Computed values

When beta-Ga2O3 [C2/m] is calculated with r²SCAN, the cohesive energy is 4.93 eV per atom. Experimentally, it has a cohesive energy of 4.9031 eV per atom (β, monoclinic, 0 K). We ran GGA-PBE on chalcopyrite TlCuSe2 and found that its volume is 26.7 Å³/atom. As measured, it has a volume of 24.81 Å³/atom (diffraction). We ran BLYP on monoclinic CuF2 and found that its spin moment of Cu is 0.62 μB. In experiments on CuF2 (P21/c), the ordered moment is 0.75 μB (for Cu, at 1.9 K, by neutron diffraction, on a powder). When zinc blende CuF is calculated with GGA-PBE, the lattice constant a is 4.877 Å. When rock-salt CaO [Fm-3m] is calculated with GGA-PBE, the formation energy is -2.96 eV/atom. When it is measured, the formation enthalpy is -635 kJ/mol, or -3.29 eV/atom (298 K, Kubaschewski thermochemical tables). We ran revPBE+D3 on Fe2P [P-62m] and found that its lattice constant a is 5.719 Å and its lattice constant c is 3.374 Å. Experiment gives it a = 5.865, c = 3.456 Å (Fe2P type). We ran DFT-LDA on CeCoIn5 [P4/mmm] and found that its volume is 21.3 Å³/atom. In the lab, CeCoIn5 (P4/mmm) shows a volume of 22.80 Å³/atom (diffraction). We ran r2SCAN+rVV10 on cubic Zr3N4 and found that its formation energy is -1.84 eV/atom. When pyrophanite (MnTiO3) [R-3] is calculated with r2SCAN0 (remark: in its own antiferromagnetic order), the magnetic moment is 0.00 μB/atom. We ran DD-RSH-CAM with spin-orbit coupling on wurtzite ZnS [P63mc] (r²SCAN-relaxed geometry) and found that its calculated least direct gap is 4.12 eV. As measured, ZnS (P63mc) has a band gap of 3.91 eV (2H, 2 K, gap at Gamma). When Heusler Rh2CuSn is calculated with vdW-DF3-opt2, the formation energy is -0.33 eV/atom. We ran revPBE on Zr5Pb3 [P63/mcm] and found that its formation energy is -0.23 eV/atom. In the lab, it shows a formation enthalpy of -404 kJ/mol (give or take 0.032, by direct synthesis calorimetry). We ran HSEsol on Na2W2O7 [Cmce] and found that its electronic permittivity is 2.98. When delta′-LiAl3 [Pm-3m] is calculated with vdW-DF-cx, the isotropic shear modulus is 44.6 GPa, the isotropic Young's modulus is 109 GPa, the isotropic Poisson's ratio is 0.221, the elastic constant C11 is 134 GPa, the elastic constant C12 is 30.3 GPa and the elastic constant C13 is 30.3 GPa. We ran BLYP on Ta4AlC3 MAX phase and found that its volume is 13.3 Å³/atom. In experiments on Ta4AlC3 (P63/mmc), the volume is 12.64 Å³/atom (293 K, diffraction). We ran HSEsol on Tl2TeBr6 [P4/mnc] and found that its lattice constant a is 7.299 Å and its lattice constant c is 10.951 Å. Experiment gives Tl2TeBr6 (P4/mnc) a = 7.468 Å (X-ray powder diffraction).